Relaxed structures from a DFT study of Be on Ga's site in ZnInGaO4 (R3m); ordered model

They can include metastable forms, forms that only their symmetry keeps from distorting, and reference structures, such as a clean host or a free molecule. Many lattices were held, and may come from another functional.

A supercell with the defect (1 Be, 8 Ga, 9 In, 36 O and 9 Zn atoms, charge +1), relaxed in r2SCAN:
63
Lattice="-4.9757 -8.6182 0 -9.9514 0 0 3.3171 -3.8303 -8.603" pbc="T T T"
Zn -6.624 -3.824 -8.584
O -5.055 -10.549 -8.068
O -6.689 -7.721 -8.069
O 1.663 -4.785 -8.05
O -8.324 -10.551 -8.045
O -1.655 -10.519 -8.041
O 0.038 -7.67 -8.045
O -4.963 -4.792 -8.041
O -1.647 -4.749 -8.045
O -2.476 -7.171 -6.905
O -3.416 -9.452 -6.222
O -4.918 -6.853 -6.223
Ga -8.33 -10.556 -6.072
Ga -11.676 -10.472 -6.073
Ga -4.988 -10.493 -6.065
O -9.972 -9.588 -6.088
O -6.672 -9.599 -6.057
Ga -9.835 -7.704 -6.082
Ga -6.605 -7.693 -6.065
O -8.231 -6.693 -6.089
Ga -4.955 -4.877 -6.073
Ga -8.263 -4.772 -6.069
Ga -1.636 -4.667 -6.081
O -6.61 -3.817 -6.11
O -3.336 -3.845 -6.088
O 0.041 -3.783 -6.089
O -1.459 -6.589 -6.008
Be -3.557 -7.8 -5.802
O -3.333 -7.671 -4.201
O -9.921 -7.669 -4.137
O -6.614 -7.651 -4.1
O -8.284 -4.784 -4.111
O -4.992 -4.838 -4.133
O -1.65 -4.759 -4.137
O -6.685 -1.905 -4.133
O -3.35 -1.935 -4.107
O 0.02 -1.904 -4.1
In -9.963 -9.573 -3.062
In -6.639 -9.579 -3.053
In -11.617 -6.708 -3.128
In -6.638 -3.833 -3.071
In -3.32 -3.843 -3.063
In -13.274 -9.556 -3.032
In -8.289 -6.702 -3.045
In -4.961 -6.719 -3.032
In -9.947 -3.829 -3.045
O -11.61 -8.604 -2.008
O -8.292 -8.623 -1.993
O -4.969 -8.615 -1.957
O -9.967 -5.755 -2.023
O -3.304 -5.753 -2.008
O -5.006 -2.891 -1.962
O -1.662 -2.87 -1.993
O -6.63 -5.717 -1.929
O -8.265 -2.885 -1.929
Zn -10.014 -5.782 -0.064
Zn -11.606 -8.612 -0.036
Zn -8.282 -8.628 -0.029
Zn -6.675 -6.03 -0.024
Zn -3.31 -5.744 -0.036
Zn -1.663 -2.858 -0.029
Zn -8.561 -2.766 -0.025
Zn -4.828 -2.786 -0.046

A supercell with the defect (1 Be, 24 Ga, 25 In, 100 O and 25 Zn atoms, charge +1), relaxed in r2SCAN:
175
Lattice="-8.2929 -4.7879 8.603 0 9.5758 8.603 -8.2929 4.7879 -8.603" pbc="T T T"
Ga -9.96 3.825 -6.062
Ga -6.65 3.825 -6.058
O -8.304 4.782 -6.059
Ga -8.305 6.692 -6.058
O -9.954 3.828 -4.094
O -6.654 3.831 -4.084
O -8.303 6.686 -4.084
In -13.287 1.905 -3.068
In -9.97 1.903 -3.053
In -11.63 4.778 -3.053
In -6.632 1.916 -3.03
In -3.309 1.922 -3.041
In -8.305 4.781 -3.024
In -4.976 4.782 -3.036
In -9.95 7.662 -3.03
In -6.639 7.663 -3.036
In -8.283 10.538 -3.041
O -11.632 2.86 -2.007
O -4.977 2.879 -1.968
O -8.288 8.614 -1.968
O -8.314 2.882 -1.916
O -9.954 5.722 -1.916
O -6.658 5.732 -1.92
Zn -8.346 2.549 -0.014
Zn -11.693 2.824 -0.043
Zn -4.95 2.879 -0.004
Zn -10.258 5.862 -0.014
Zn -6.441 5.858 -0.02
Zn -8.275 8.637 -0.004
O -10.05 1.857 0.523
O -11.709 4.731 0.523
O -13.323 1.884 0.562
O -6.624 1.926 0.557
O -3.311 1.909 0.568
O -4.897 4.794 0.574
O -9.936 7.664 0.557
O -6.59 7.726 0.574
O -8.295 10.542 0.568
O -7.437 5.283 1.711
O -8.415 2.994 2.349
O -9.908 5.579 2.349
Ga -11.615 -0.949 2.537
Ga -8.295 -0.942 2.52
Ga -4.996 -0.947 2.527
O -13.287 -0.014 2.543
O -9.959 0.009 2.505
O -6.654 0.046 2.491
O -3.322 -0.008 2.534
Ga -13.306 1.894 2.537
Ga -9.987 1.925 2.522
Ga -3.316 1.899 2.539
Ga -6.708 2 2.521
O -11.657 2.846 2.51
O -14.949 2.864 2.543
O -4.975 2.862 2.51
O -1.662 2.868 2.54
Ga -14.922 4.779 2.537
Ga -11.619 4.752 2.522
Ga -4.842 4.75 2.533
Ga -1.613 4.783 2.543
O -13.265 5.734 2.505
O -3.245 5.763 2.524
Ga -9.915 7.555 2.521
Ga -13.257 7.651 2.52
Ga -3.284 7.68 2.54
Ga -6.6 7.796 2.533
O -11.579 8.578 2.491
O -8.302 8.624 2.51
O -4.924 8.672 2.524
Ga -11.611 10.511 2.527
Ga -8.306 10.542 2.539
Ga -4.957 10.575 2.543
O -9.96 11.491 2.534
O -6.64 11.491 2.54
O -6.422 5.868 2.61
Be -8.545 4.642 2.786
O -6.682 1.959 4.448
O -8.308 4.779 4.384
O -9.937 7.597 4.448
O -8.301 -0.952 4.474
O -5.001 -0.952 4.474
O -11.611 -0.948 4.492
O -13.293 1.901 4.507
O -9.949 1.928 4.472
O -3.313 1.908 4.502
O -14.92 4.782 4.492
O -11.597 4.783 4.472
O -4.935 4.785 4.477
O -1.641 4.782 4.501
O -13.268 7.65 4.474
O -6.617 7.698 4.477
O -3.307 7.667 4.489
O -11.618 10.509 4.474
O -8.297 10.541 4.503
O -4.972 10.552 4.501
In -6.654 0.01 5.529
In -6.636 5.744 5.49
In -11.611 8.596 5.529
In -8.294 -2.87 5.555
In -9.951 0.007 5.551
In -11.614 2.871 5.55
In -8.304 2.894 5.558
In -4.981 2.879 5.552
In -13.262 5.742 5.552
In -9.939 5.725 5.557
In -3.301 5.752 5.574
In -14.925 8.615 5.555
In -8.29 8.61 5.552
In -4.962 8.629 5.574
In -1.648 8.624 5.558
O -9.949 -1.906 6.622
O -6.64 -1.908 6.609
O -11.608 0.965 6.623
O -8.292 0.971 6.61
O -5 0.966 6.598
O -13.261 3.828 6.623
O -9.95 3.831 6.622
O -3.314 3.822 6.634
O -6.639 3.853 6.594
O -14.918 6.7 6.622
O -11.598 6.697 6.61
O -8.276 6.688 6.594
O -4.983 6.699 6.605
O -1.649 6.708 6.628
O -9.956 9.55 6.599
O -13.265 9.567 6.609
O -6.64 9.583 6.634
O -3.308 9.582 6.628
Zn -9.948 -1.922 8.593
Zn -6.668 -1.932 8.579
Zn -11.536 0.978 8.591
Zn -8.289 0.96 8.583
Zn -5.059 0.955 8.573
Zn -9.93 3.843 8.601
Zn -6.63 3.841 8.576
Zn -13.214 3.885 8.591
Zn -3.331 3.856 8.607
Zn -14.932 6.71 8.593
Zn -11.606 6.705 8.583
Zn -8.282 6.701 8.576
Zn -4.977 6.702 8.58
Zn -1.656 6.711 8.597
Zn -9.995 9.505 8.573
Zn -13.3 9.556 8.579
Zn -6.619 9.55 8.607
Zn -3.309 9.574 8.597
Zn -0.01 9.57 8.594
O -4.976 2.861 9.142
O -8.303 8.624 9.142
O -8.308 -2.888 9.176
O -9.92 -0.015 9.169
O -6.659 -0.027 9.166
O -11.592 2.883 9.168
O -8.278 2.871 9.153
O -6.63 5.748 9.151
O -13.266 5.78 9.169
O -9.946 5.759 9.153
O -3.317 5.752 9.163
O -14.947 8.613 9.176
O -11.646 8.61 9.166
O -4.97 8.615 9.163
O -1.662 8.616 9.174
O -8.27 0.966 11.129
Ga -8.272 2.879 11.132
O -9.924 3.846 11.111
O -6.616 3.833 11.105
Ga -6.629 5.749 11.125
Ga -9.935 5.76 11.132
O -11.591 6.718 11.129
O -8.282 6.718 11.105
O -4.972 6.705 11.12
O -8.286 2.875 13.087
O -6.645 5.739 13.079
O -9.946 5.751 13.087
O -8.288 4.791 15.227

A supercell with the defect (1 Be, 8 Ga, 9 In, 36 O and 9 Zn atoms, charge +1), relaxed in HSE06:
63
Lattice="-4.9688 -8.6062 0 -9.9376 0 0 3.3125 -3.825 -8.6122" pbc="T T T"
Zn -6.615 -3.818 -8.589
O -5.039 -10.531 -8.065
O -6.672 -7.703 -8.066
O -8.311 -10.535 -8.041
O -1.658 -10.503 -8.032
O 0.035 -7.661 -8.038
O -4.957 -4.79 -8.032
O 1.659 -4.779 -8.045
O -1.649 -4.743 -8.038
O -2.468 -7.159 -6.878
O -3.413 -9.443 -6.193
O -4.915 -6.842 -6.194
Ga -11.661 -10.456 -6.066
Ga -8.318 -10.54 -6.067
Ga -4.98 -10.475 -6.059
O -9.956 -9.573 -6.082
O -6.662 -9.584 -6.058
Ga -9.822 -7.693 -6.073
Ga -6.593 -7.682 -6.059
O -8.221 -6.687 -6.082
Ga -4.947 -4.871 -6.066
Ga -8.253 -4.765 -6.067
Ga -1.635 -4.66 -6.073
O -6.604 -3.814 -6.102
O -3.33 -3.837 -6.081
O 0.037 -3.776 -6.082
O -1.458 -6.58 -6.02
Be -3.555 -7.79 -5.789
O -3.325 -7.657 -4.19
O -9.912 -7.659 -4.13
O -6.61 -7.646 -4.091
O -8.275 -4.778 -4.108
O -4.984 -4.826 -4.127
O -1.651 -4.755 -4.13
O -6.671 -1.904 -4.127
O -3.345 -1.931 -4.1
O 0.012 -1.902 -4.092
In -9.949 -9.56 -3.06
In -11.601 -6.698 -3.121
In -8.281 -6.694 -3.052
In -9.937 -3.825 -3.052
In -6.63 -3.828 -3.076
In -3.316 -3.836 -3.061
In -6.631 -9.566 -3.046
In -13.257 -9.543 -3.043
In -4.955 -6.711 -3.043
O -11.596 -8.596 -2.014
O -8.283 -8.61 -1.995
O -4.96 -8.601 -1.963
O -9.951 -5.746 -2.028
O -3.304 -5.745 -2.014
O -5.002 -2.888 -1.963
O -1.66 -2.868 -1.996
O -6.622 -5.711 -1.945
O -8.257 -2.88 -1.945
Zn -9.996 -5.77 -0.06
Zn -11.592 -8.599 -0.034
Zn -6.663 -6.038 -0.044
Zn -3.307 -5.737 -0.034
Zn -1.664 -2.858 -0.024
Zn -4.818 -2.78 -0.039
Zn -8.562 -2.75 -0.045
Zn -3.308 -0.01 -0.023

A supercell with the defect (1 Be, 8 Ga, 9 In, 36 O and 9 Zn atoms, charge +1), relaxed in PBEsol:
63
Lattice="-4.9748 -8.6167 0 -9.9497 0 0 3.3166 -3.8296 -8.5971" pbc="T T T"
Zn -6.625 -3.824 -8.569
O -5.059 -10.55 -8.059
O -6.694 -7.721 -8.06
O -8.323 -10.549 -8.034
O -1.653 -10.518 -8.029
O 0.034 -7.667 -8.033
O -4.962 -4.788 -8.029
O -1.648 -4.751 -8.032
O 1.661 -4.785 -8.038
O -2.47 -7.165 -6.885
O -3.418 -9.445 -6.223
O -4.914 -6.856 -6.224
Ga -8.328 -10.554 -6.06
Ga -11.675 -10.468 -6.061
Ga -4.986 -10.49 -6.054
O -9.969 -9.584 -6.078
Ga -9.831 -7.699 -6.068
Ga -6.603 -7.691 -6.054
O -8.228 -6.691 -6.077
Ga -4.953 -4.878 -6.061
Ga -8.26 -4.77 -6.057
Ga -1.632 -4.665 -6.067
O -6.609 -3.817 -6.1
O -3.334 -3.844 -6.078
O 0.042 -3.781 -6.077
O -6.67 -9.597 -6.045
O -1.465 -6.592 -5.984
Be -3.559 -7.799 -5.798
O -3.336 -7.671 -4.189
O -9.92 -7.667 -4.123
O -6.613 -7.649 -4.088
O -8.284 -4.783 -4.098
O -4.991 -4.838 -4.122
O -1.65 -4.757 -4.123
O -6.685 -1.904 -4.122
O -3.35 -1.934 -4.095
O 0.02 -1.903 -4.088
In -9.962 -9.571 -3.051
In -11.618 -6.708 -3.119
In -6.638 -3.833 -3.06
In -3.32 -3.842 -3.051
In -13.274 -9.554 -3.021
In -6.638 -9.577 -3.043
In -8.287 -6.701 -3.034
In -4.96 -6.719 -3.02
In -9.946 -3.827 -3.034
O -11.608 -8.603 -1.997
O -8.292 -8.623 -1.984
O -9.967 -5.755 -2.015
O -3.304 -5.751 -1.998
O -5.007 -2.891 -1.953
O -1.663 -2.869 -1.984
O -4.971 -8.615 -1.946
O -6.628 -5.717 -1.921
O -8.265 -2.882 -1.921
Zn -10.015 -5.781 -0.06
Zn -11.603 -8.611 -0.028
Zn -6.676 -6.041 -0.019
Zn -3.309 -5.741 -0.028
Zn -1.668 -2.856 -0.023
Zn -8.572 -2.759 -0.021
Zn -4.835 -2.79 -0.039
Zn -3.308 -0.013 -0.022
